Calculated properties

Within optB88-vdW, TaBiSe4 (#8) is found to have a mean atomic volume of 27.4 Å3/atom. Al4Cu11Ag (#115) was studied in PBEsol+D3(BJ), where its electronic DOS in a window of about ±0.4 eV centered on the Fermi energy equals 0.300 states/eV per atom. IrNi3Cu2Al4 (P3m1) was studied in PET-OMat-S (machine-learned potential), where its mean atomic volume equals 13.9 Å3/atom. Within PBEsol, InGaAl2P4 (R3m) is found to have a hole effective mass (harmonic mean over directions) of 0.346 mₑ. cupric oxide (CuO) (#186) was studied in PBE+D3(BJ), where its electronic DOS in a window of about ±0.2 eV centered on the Fermi energy equals 1.166 states/eV per atom and its average electron speed at the Fermi level equals 2.207 10⁵ m/s. Within PET-OMAD-S (machine-learned potential), KO4Br (I41/a) is found to have a mean atomic volume of 16.6 Å3/atom. Experiment gives KO4Br (Pnma) a volume of 16.50 Å³/atom (diffraction). Within PBEsol, ZrNb2O6 (#71) (-1.5% equibiaxial strain in (001)) is found to have an electronic DOS in a window of about ±0.2 eV centered on the Fermi energy of 0.977 states/eV per atom. Within CHGNet 0.3.0 (machine-learned potential), AlTiBi2O6 (#123) is found to have a mean atomic volume of 11.7 Å3/atom. zinc-blende aluminum nitride was studied in PBEsol, where its theoretical minimum vertical band gap equals 4.036 eV. In experiments on AlN (F-43m), the smallest direct gap is 5.93 eV (film, spectroscopic ellipsometry). Within PBEsol, Ba2ZnMoO6 (Fm-3m) (-2.25% biaxial strain in the (001) plane) is found to have a ρ_calc of 6.860 g/cm³, an average distance from each atom to its closest neighbor of 2.101 Å, a minimum distance from O to its nearest neighbors of 1.906 Å, a longest O bond length in the first coordination shell of 2.213 Å and a strain perpendicular to the (001) plane of 2.736 %. MoSeTe (P-6m2) (+3.6% shear strain between [11-20] and [1-100]) was studied in GW (G0W0@PBE), where its theoretical band gap Eg equals 0.88 eV. Hf4TiTa5Si6 (P3) was studied in PET-OMAD-S (machine-learned potential), where its elastic constant C44 equals 58.04 GPa.